Calculated properties

We ran DFT-HSE06 on tetragonal RbCaCl3 (space group P4/mbm, tetragonal) and found that its E_form is -2.39 eV atom⁻¹.
We ran r2SCAN+rVV10 on a cubic Ni6Zn2C(111) slab (space group Fm-3m, cubic) (t_film = 8.3 Å) (remark: doubtful) and found that its mean density of states in a window of roughly ±0.2 eV centred on EF is 0.645 states/eV per atom.
We ran DFT-PBEsol on monoclinic ordered Hf0.5Ti0.5Nb2Ga3 (space group C2/m, monoclinic) and found that its mean density of states in a window of roughly ±0.4 eV centred on EF is 0.476 states/eV per atom, its modulus of rigidity (Hill average) is 52.14 GPa, its Young's modulus (Voigt–Reuss–Hill average) is 140.0 GPa, its highest zone-center phonon frequency of the computed cell is 269.5 cm⁻¹, its mixing enthalpy with respect to Cmmm TiNb2Ga3 and Cmmm HfNb2Ga3 is 6.490 meV per atom and its VRH Poisson's ratio is 0.342.
We ran DFT-r2SCAN on a monoclinic IrInO4(001) slab (space group P2_1/c, monoclinic) (t_film = 10.5 Å) and found that its mean distance to the closest neighbouring atom is 1.947 Å, its film thickness t from the outermost nuclear positions is 9.602 Å and its minimum atomic pair distance r_min is 1.831 Å.
When a hexagonal LaPdGa(10-10) slab (space group P-62m, hexagonal) (t_film = 6.2 Å) is calculated with DFT-PBEsol (remark: doubtful), the mean density of states in a window of roughly ±0.2 eV centred on EF is 0.774 states/eV per atom.
We ran DFT-r2SCAN on orthorhombic LaYbSe2S (space group Cmc2_1, orthorhombic) and found that its crystal density is 6.446 g/cm3 and its c is 10.03 Å.
When tetragonal Pd5AuCu2 (space group I4/mmm, tetragonal) is calculated with vdW-DF-cx, the mean density of states in a window of roughly ±0.4 eV centred on EF is 0.904 states/eV per atom.
When rhombohedral InSe (space group R-3m, rhombohedral) is calculated with HSE06+D3, the calculated band gap is 1.17 eV. In experiments on InSe (phase not stated), the band gap is 1.25 eV.
We ran DFT-r2SCAN on orthorhombic CsRbAgP (space group Ama2, orthorhombic) and found that its K0 is 21 GPa.
When tetragonal YB2C2 (space group I4/mcm, tetragonal) is calculated with r2SCAN+D3(BJ), the mean density of states in a window of roughly ±0.2 eV centred on EF is 0.159 states/eV per atom.
We ran optB86b-vdW on SrAl2Ge2O8 (space group P-3) and found that its calculated largest energy gap near the Fermi level is 3.911 eV and its calculated highest occupied to lowest unoccupied eigenvalue gap is 3.911 eV.
When hexagonal Mg3Rh2PdIn3 (space group P-62m, hexagonal) is calculated with DFT-PBEsol, the mean density of states in a window of roughly ±0.4 eV centred on EF is 0.443 states/eV per atom.
We ran DFT-PBEsol on a cadmium atom occupying a tin lattice site (site 2 of 3) in hexagonal ZrMn6Sn6 (space group P6/mmm, hexagonal) (site fraction 1/18) and found that its lattice parameter a is 5.310 Å, its c is 8.855 Å, its mean dopant-site bond length (CN = 6) is 2.748 Å and its per-atom volume change ΔV/V0 is -0.102 %.
When a trigonal Mg2Pd4In3(11-20) slab (space group P-3m1, trigonal) (t_film = 9.1 Å) is calculated with DFT-r2SCAN, the mean distance to the closest neighbouring atom is 2.687 Å, the film thickness t from the outermost nuclear positions is 7.634 Å and the minimum atomic pair distance r_min is 2.619 Å.
When an orthorhombic K3NbO2S2(110) slab (space group Fmm2, orthorhombic) (t_film = 6.9 Å) is calculated with HISS, the calculated minimum direct energy gap is 4.378 eV.
We ran HISS on a rhombohedral Hf6NO(11-20) slab (space group R-3, rhombohedral) (t_film = 11.0 Å) and found that its calculated band gap is 0.00 eV.
When a film, in (10-10) orientation, of GaF3 (thickness ≈ 7 Å) is calculated with TPSS, the E_vac − E_VBM is 9.77 eV.
When a D019 Fe3Ga(10-10) slab (t_film = 13.2 Å) is calculated with DFT-HSE06, the mean density of states in a window of roughly ±0.2 eV centred on EF is 0.317 states/eV per atom, the spin polarisation near the Fermi level is -24.40 % and the largest on-site spin moment is 3.048 Bohr magnetons.
We ran vdW-DF3-opt1 on a sulfur atom occupying a nitrogen lattice site (site 1 of 5) in trigonal InAl5N5As (space group P3m1, trigonal) (site fraction 1/15) and found that its mean density of states in a window of roughly ±0.4 eV centred on EF is 0.134 states/eV per atom.
We ran r2SCAN+SOC on a gold atom occupying a silver lattice site (site 1 of 4) in rhombohedral Ag4Cu3Al (space group R3m, rhombohedral) (site fraction 1/16) and found that its mean density of states in a window of roughly ±0.4 eV centred on EF is 0.272 states/eV per atom.
When a trigonal MgLaNi2As2(10-10) slab (space group P-3m1, trigonal) (t_film = 10.7 Å) is calculated with r2SCAN+rVV10, the mean density of states in a window of roughly ±0.2 eV centred on EF is 0.504 states/eV per atom.
We ran HISS on the (11-20) surface of TlCoBiCl6 (space group P312) (10.0 Å film) and found that its electron affinity χ is 3.40 eV.
When a zinc atom occupying a mercury lattice site (site 1 of 2) in tetragonal LiHg2AlSe4 (space group I-4, tetragonal) (site fraction 1/10) is calculated with DFT-PBEsol, the substitution energy E_sub is -0.90 eV.
We ran DFT-r2SCAN on tetragonal Sr2Zn4AlGe3 (space group P-4m2, tetragonal) and found that its lattice parameter a is 4.296 Å and its c is 10.88 Å.
When a rhombohedral ordered In0.5Al0.5P0.5Sb0.5(11-20) slab (space group R3m, rhombohedral) (t_film = 4.2 Å) is calculated with DFT-r2SCAN, the surface energy γ is 0.35 J/m2.
We ran r2SCAN-L on chalcopyrite ZnGeAs2 (space group I-42d) and found that its calculated largest energy gap near the Fermi level is 0.431 eV and its calculated highest occupied to lowest unoccupied eigenvalue gap is 0.431 eV. When it is measured, the band gap is 1.15 eV.
When a trigonal ordered Rb0.5K1.5NaAs(11-20) slab (space group P3m1, trigonal) (t_film = 10.6 Å) is calculated with DFT-HSE06, the E_vac − E_VBM is 2.94 eV.
We ran SG4 on an orthorhombic ordered ZrIn0.5Al0.5(110) slab (space group Pmmm, orthorhombic) (t_film = 5.0 Å) and found that its mean density of states in a window of roughly ±0.2 eV centred on EF is 1.312 states/eV per atom.
When the (010) surface of Ga3AlN2As2 (space group Cm) (8.9 Å film) is calculated with PET-OMAD-S (machine-learned potential), the surface energy γ is 0.06 J/m2.
We ran B1WC on monoclinic Na2LaYTeS3 (space group Pm, monoclinic) and found that its calculated band gap is 2.33 eV.
We ran r2SCAN+rVV10 on S substituting for Se in CrSeI (space group P21/m) (1 in 8) and found that its substitution energy E_sub is -0.33 eV.
When monoclinic ordered In0.2Al0.8As0.6Sb0.4 (space group Cm, monoclinic) is calculated with rVV10, the me* is 0.07 m_e.